BeHgZn2Te4 (C2, #5), +1.6% biaxial strain parallel to (001) | PBEsol | longest distance from Hg to its first shell of neighbours 2.806 Å | strain normal to the (001) plane -1.143 %
ordered Ga0.5Sc0.5N (P3m1, #156), cell parameters taken from GaAlN2 | PBE | static dielectric constant 10.9
iridium | PBE | volume 14.5 Å³/atom [lab value: volume 14.15 Å³/atom (diffraction)]
SnReSe4 (P3m1), at 1 GPa | rev-vdW-DF2 | density of states within about 0.2 eV of the Fermi level 0.497 states/eV per atom | spin polarisation near the Fermi level 54.33 % | largest spin moment on one atom 0.835 μB
H2CdO2, ultrathin sheet, +1% equibiaxial in-plane strain | r2SCAN (remark: without LO-TO splitting) | highest zone-center phonon 3855 cm-1
ordered ZnTe0.75Se0.25 (P-43m, #215) | Stillinger-Weber (force field) | shear modulus (Hill average) 25.74 GPa | Young's modulus (Hill average) 68.12 GPa | elastic constant C11 91.30 GPa | elastic constant C12 50.74 GPa | elastic constant C44 30.19 GPa | Poisson's ratio (Hill average) 0.323
PtPdSi2 (P21/m, #11), (010) in-plane biaxial strain of -3%, no out-of-plane cell relaxation | PET-OMat-S (machine-learned potential) (remark: without LO-TO splitting) | highest zone-center phonon 420 cm-1
ordered PdGe0.25Si0.75 (Cmc21, #36) | PET-OMat-S (machine-learned potential) | lowest optical phonon at the zone centre (negative if imaginary) 68.62 cm⁻¹
HfSeTe (P2/m, #10) | MACE-MPA-0+D3(BJ) (machine-learned potential) | lowest optical phonon at the zone centre (negative if imaginary) 52.76 cm⁻¹
ordered AlAs0.5P0.5 (R3m, #160) | PBEsol+D3(BJ) | formation energy -0.44 eV/atom
CuGaSTe (Amm2) | PET-MAD-S 1.6 (machine-learned potential) | shear modulus (Hill average) 24.23 GPa | Young's modulus (Hill average) 64.16 GPa | highest zone-centre vibration of the computed cell 343.8 cm⁻¹ | energy relative to the I212121 order 69.38 meV/atom
ordered AlSb0.25As0.75 (P-43m, #215), cell parameters taken from Ga4SbAs3 | PBE+D3(BJ) | calculated smallest direct gap 0.734 eV
InAlO3 (R3c), -0.5% biaxial strain in the (11-20) plane | PBEsol | lattice constant c 13.27 Å | density 6.213 g/cm³ | mean distance to the nearest neighbour 1.931 Å | shortest distance from O to its first shell of neighbours 1.887 Å | longest distance from O to its first shell of neighbours 2.292 Å | strain normal to the (11-20) plane 0.327 %
ordered Sc0.5Al0.5N (P4/mmm, #123), cell parameters taken from ScGaN2 | r2SCAN | calculated band gap 1.27 eV
TaWSe4 (P-6m2), +2% uniaxial strain along [11-20] | PBE+D3(BJ) | lattice constant c 12.67 Å | density 9.033 g/cm³ | mean distance to the nearest neighbour 2.559 Å | shortest distance from Se to its first shell of neighbours 2.543 Å | longest distance from Se to its first shell of neighbours 2.591 Å | mean transverse strain -0.370 % [lab value: unstrained W0.50Ta0.50Se2 (alloy, CdCl2 type, R-3m): density 8.999 g/cm³ (powder, X-ray density)]
InAlAsBi (P3m1, #156) | LDA | density of states within about 0.2 eV of the Fermi level 0.133 states/eV per atom | shear modulus (Hill average) 20.86 GPa | Young's modulus (Hill average) 54.94 GPa | elastic constant C11 75.94 GPa | elastic constant C12 39.17 GPa | elastic constant C13 29.91 GPa
LuBiSc2O6 (R32, #155), cell parameters taken from TiBiSc2O6 | r2SCAN | calculated smallest direct gap 2.242 eV
VW3Ge4Si4 (Imm2, #44) | revTPSS | volume 13.9 Å³/atom
ordered TiTa0.5Nb0.5Co4 (R3m, #160), +4.5% uniaxial strain parallel to [11-20] | r2SCAN (remark: doubtful: the average over energy may be far from the value at the Fermi level itself, and can even change the other way) | density of states within about 0.4 eV of the Fermi level 1.294 states/eV per atom
Ga2TeSe (R3m) | rVV10 | elastic constant C33 36.02 GPa | elastic constant C44 10.16 GPa | Poisson's ratio (Hill average) 0.258
Li2Ti7V2O19 (C2/m, #12) | r2SCAN | largest spin moment on one atom 1.000 μB
bismuth diselenide (Pa-3, #205) | SCAN (remark: doubtful: it includes the strain energy of another functional's geometry) | energy relative to the C2/m structure 216.8 meV/atom
Al4NP2As (R3m, #160) | GFN1-xTB (tight binding) (remark: without LO-TO splitting) | highest zone-center phonon 497 cm-1
KBiRu2O6 (Imm2, #44), -4.5% uniaxial deformation along [001], cell otherwise fixed | rSCAN | density of states within about 0.2 eV of the Fermi level 0.262 states/eV per atom | spin polarisation near the Fermi level -96.41 % | largest spin moment on one atom 1.402 μB